First-principles data

We ran EAM (force field) on FeCoPt<sub>2</sub> (F-43m, cubic) and found that its isotropic aggregate V<sub>P</sub> is 4.443 km s⁻¹, its polycrystalline shear wave velocity is 1.876 km s⁻¹ and its Debye temperature derived from elastic moduli is 273.6 K. When Cs<sub>3</sub>PtF<sub>5</sub> (P4/mbm, tetragonal) is calculated with PBE, the computed smallest valence-to-conduction band gap at the same k-point is 2.658 eV. We ran PBE on ordered Ge<sub>0.25</sub>Si<sub>0.75</sub>O<sub>2</sub> (P2/m, monoclinic) (uniaxial strain ε = -2.4% along [100]) and found that its computed smallest valence-to-conduction band gap at the same k-point is 3.533 eV. When NiFe (Pm-3m, cubic) (pressure: 5 GPa) is calculated with PET-OMat-S (machine-learned potential) (remark: without LO-TO splitting), the highest-frequency Γ mode without LO–TO splitting is 251 cm^-1. We ran PBE on Cs<sub>4</sub>HfPbCl<sub>12</sub> (R-3m, rhombohedral) (remark: doubtful: it includes the strain energy of another functional's geometry) and found that its formation enthalpy is -1.72 eV atom⁻¹. We ran PET-OMat-S (machine-learned potential) on CoNiCuAl3 (Cmcm) and found that its formation enthalpy is -0.32 eV atom⁻¹. We ran PBEsol on HfMnGa<sub>2</sub> (Cmmm, orthorhombic) (fixed TiMnGa<sub>2</sub> cell) and found that its electronic DOS in a window of about ±0.2 eV centered on the Fermi energy is 0.555 states/eV per atom, its spin polarisation near the Fermi level is -5.05 % and its max. atomic spin moment m<sub>s</sub> is 2.202 Bohr magnetons. When palladium thiophosphate (Pd<sub>3</sub>P<sub>2</sub>S<sub>8</sub>) (P-3m1, trigonal) is calculated with LDA, the conduction-band effective mass is 1.03 mₑ. We ran LDA on NaHNb2O6 (R3) and found that its conduction-band effective mass is 1.14 mₑ. When Sc<sub>6</sub>VTe<sub>2</sub> (P-62m, hexagonal) is calculated with MACE-MPA-0 (machine-learned potential), the elastic tensor component C<sub>44</sub> is 43.64 GPa, the VRH Poisson's ratio is 0.302, the isotropic aggregate V<sub>P</sub> is 4.557 km s⁻¹, the polycrystalline shear wave velocity is 2.425 km s⁻¹ and the Debye temperature derived from elastic moduli is 286.0 K. When manganese thiophosphate (MnPS<sub>3</sub>) (C2/m, monoclinic) ((001)-plane biaxial strain: +3%, cell clamped out of plane) is calculated with rev-vdW-DF2, the computed smallest valence-to-conduction band gap at the same k-point is 1.198 eV. As measured, unstrained MnPS3 (C2/m) has a band gap of 3.0 eV. When Ru3Sn2 (R-3m) (on the lattice of Fe3Sn2) is calculated with PBEsol, the mean nearest-neighbour (NN) spacing is 2.596 Å and the average distance from the Ru site to its 11 nearest neighbors is 2.682 Å. When MnNi2P (Fm-3m) is calculated with r²SCAN, the electronic DOS in a window of about ±0.2 eV centered on the Fermi energy is 0.491 states/eV per atom, the average v<sub>F</sub> is 4.162 10⁵ m/s, the spin polarisation near the Fermi level is 11.03 % and the max. atomic spin moment m<sub>s</sub> is 3.639 Bohr magnetons. When a two-dimensional (2D) nanosheet of WSSe is calculated with PBEsol (remark: doubtful), the E<sub>vac</sub> − E<sub>CBM</sub> is 3.29 eV. When Ge<sub>2</sub>PbC<sub>3</sub> (P3m1, trigonal) (uniaxial strain ε = -0.75% along [0001]) is calculated with r²SCAN, the electronic DOS in a window of about ±0.2 eV centered on the Fermi energy is 0.126 states/eV per atom, the strain energy is 0.611 meV/atom and the applied uniaxial stress (σ > 0 for tension) is -1.912 GPa. When ordered AlP<sub>0.5</sub>As<sub>0.5</sub> (P-4m2, tetragonal) (uniaxial strain ε = +1% along [110]) is calculated with GW (G0W0 from PBEsol), the computed band gap is 2.01 eV. When La3ScN (Pm-3m) is calculated with PBEsol, the density ρ is 5.997 g/cc, the mean nearest-neighbour (NN) spacing is 2.755 Å, the lattice parameter along the a axis is 5.088 Å and the average distance from the Sc site to its 12 nearest neighbors is 3.598 Å. When monoclinic indium(II) selenide (uniaxial strain ε = +2.25% along [010]) is calculated with PET-OMAD-S+D3(BJ) (machine-learned potential), the strain energy is 2.129 meV/atom and the applied uniaxial stress (σ > 0 for tension) is 1.184 GPa. When CoPtNi2 (P2/m) is calculated with SevenNet-0 (machine-learned potential), the minimum optical phonon frequency ω<sub>min</sub> at the Γ point (imaginary modes negative) is 75.71 cm^-1. When CsVSe2O6 (Cc) is calculated with r²SCAN, the total magnetic moment per atom is 0.20 μB per atom. When MgCdAl<sub>4</sub>O<sub>8</sub> (F-43m, cubic) is calculated with MACE-MPA-0 (machine-learned potential), the bulk elastic modulus is 175 GPa. We ran revTPSS on MnFePdNi (P4mm) and found that its volume per atom is 12.6 A^3/atom. We ran r²SCAN on Zr<sub>2</sub>Al<sub>3</sub>C<sub>4</sub> (P6<sub>3</sub>/mmc, hexagonal) (shear strain of +1.5% between the [0001] and [11-20] directions) and found that its electronic DOS in a window of about ±0.4 eV centered on the Fermi energy is 0.105 states/eV per atom, its strain energy is 1.476 meV/atom and its shear stress is 2.640 GPa. We ran MACE-MPA-0 (machine-learned potential) on La3TaO7 (Cmmm) (+1% biaxial strain in the (001) plane) and found that its volume per atom is 15.8 A^3/atom.